rutile ZnF2 (#136) | DFT-PBEsol | polycrystalline shear modulus in the Voigt-Reuss-Hill approximation 35.33 GPa | Hill-averaged Young's modulus 95.95 GPa | single-crystal elastic constant C11 126.7 GPa | single-crystal elastic constant C12 99.63 GPa | single-crystal elastic constant C13 95.19 GPa [expt.: shear modulus = 39.4 GPa, C11 = 125.5 GPa, C12 = 91.8 GPa, C13 = 83 GPa]
B2 CoAl (Pm-3m) | DFT-PBEsol | near-Fermi-level density of states (DOS, window half-width ≈ 0.2 eV) 0.402 states/eV per atom | average v_F 2.944 10⁵ m/s | isotropically averaged Drude plasma energy 4.036 eV | orientation-averaged ρλ product 16.95 10⁻¹⁶ Ω m²
B1 BaTe | DFT-PBEsol (remark: without LO-TO splitting) | highest phonon wavenumber at q = 0 (without LO–TO splitting) 95 1/cm
As1 Ga1 In2 P2 (#119) | DFT (LDA) | calculated smallest valence-to-conduction band gap at the same k-point 0.414 eV